{"compound": "ordered Ga₀.₇₅Al₀.₂₅As", "space_group": "P-4m2", "method": "r2SCAN", "lattice parameter a [Å]": 4.011, "cell parameter along the c axis [Å]": 11.33, "theoretical density [g/cm^3]": 4.881, "average nearest-neighbor distance ⟨dNN⟩ [Å]": 2.454}
{"compound": "GaAl₂P₃", "space_group": "I-4m2", "system": "-2% isotropic strain within the (001) plane", "method": "r2SCAN", "lowest ω_opt(Γ) (< 0 if imaginary) [cm⁻¹]": 117.7, "lattice thermal conductivity (κxx + κyy + κzz)/3 at 300 K [W/(m·K)]": 50.27, "in-plane (⊥ c) lattice thermal conductivity at 300 K [W/(m·K)]": 55.69, "direction-averaged lattice contribution to the thermal conductivity at 300 K with every element isotopically pure [W/(m·K)]": 51.49}
{"compound": "ordered Sn₀.₅Si₀.₅O₂", "space_group": "Cmmm", "system": "pressurized to 15 GPa", "method": "r2SCAN", "lattice parameter a [Å]": 6.152, "unit-cell parameter b [Å]": 6.294, "cell parameter along the c axis [Å]": 2.909, "theoretical density [g/cm^3]": 6.216, "average nearest-neighbor distance ⟨dNN⟩ [Å]": 1.803, "shortest O–X distance (X in the first shell) [Å]": 1.717}
{"compound": "KNO₂", "space_group": "Imm2", "experiment": "KNO2 (Cm): volume 18.41 Å³/atom (diffraction)", "method": "LDA", "volume per atom [Å3/atom]": 16.8}
{"compound": "monoclinic Bi₂O₃", "experiment": "volume 16.47 Å³/atom (diffraction)", "method": "PET-OMat-S (machine-learned potential)", "volume per atom [Å3/atom]": 17.1}
{"compound": "Sc2PC", "space_group": "R-3m", "system": "on the lattice of Sc2PO", "method": "r2SCAN", "N(E) within ~0.2 eV of EF [states/eV per atom]": 0.527, "mean magnitude of the group velocity on the Fermi surface [10⁵ m/s]": 5.048, "direction-averaged Drude plasma frequency [eV]": 5.333, "free-carrier plasma energy in the ab plane [eV]": 5.480, "Drude plasma energy ħω_p along the c axis [eV]": 5.028, "directionally averaged resistivity–mean free path product [10⁻¹⁶ Ω m²]": 10.00}
{"compound": "Cu3Al2GaS6", "space_group": "C2/m", "method": "r2SCAN", "highest phonon frequency at q = 0 for the cell used in the calculation [cm⁻¹]": 459.4, "energy of mixing ΔE_mix (reference states: CuGaS₂ and CuAlS₂, both in space group R-3m) [meV per atom]": 1.350}
{"compound": "YTlSe₂", "space_group": "R-3m", "method": "HISS", "volume per atom [Å3/atom]": 29.0}
{"compound": "Sc3In3AlGaN8", "space_group": "P2/m", "method": "r2SCAN", "highest phonon frequency at q = 0 for the cell used in the calculation [cm⁻¹]": 661.1, "energy of mixing ΔE_mix (reference states: Sc₃In₃Ga₂N₈ and Sc₃In₃Al₂N₈, both in space group P2/m) [meV per atom]": 0.051}
{"compound": "Pt₃Cu", "space_group": "I4/mmm", "method": "r2SCAN", "volume per atom [Å3/atom]": 14.5}
{"compound": "Ba3GeO", "space_group": "Imma", "method": "HSE06", "volume per atom [Å3/atom]": 31.0}
{"compound": "TaAlSi", "space_group": "Fdd2", "method": "HSE06", "lowest ω_opt(Γ) (< 0 if imaginary) [cm⁻¹]": 97.52}
{"compound": "Ge₄Si₃C", "space_group": "Pm", "system": "-3.6% isotropic strain within the (100) plane", "method": "GFN1-xTB (tight binding)", "remark": "doubtful: it relaxed to a cell whose proportions differ from the given one's by over 8%", "N(E) within ~0.2 eV of EF [states/eV per atom]": 0.486, "total energy per atom referenced to zero strain [meV per atom]": 17.10, "average in-plane stress (tensile positive) [GPa]": -3.834}
{"compound": "ordered In₀.₄Ga₀.₂Al₀.₄As", "space_group": "Imm2", "method": "PBEsol", "remark": "without LO-TO splitting", "top zone-centre optical mode [cm⁻¹]": 365}
{"compound": "TbOs₂Si₂", "space_group": "I4/mmm", "experiment": "volume 16.44 Å³/atom (diffraction)", "method": "PBEsol", "volume per atom [Å3/atom]": 16.3}
{"compound": "ordered Ga₀.₄Al₀.₆Bi", "space_group": "I-4m2", "method": "LDA", "lowest ω_opt(Γ) (< 0 if imaginary) [cm⁻¹]": 36.39}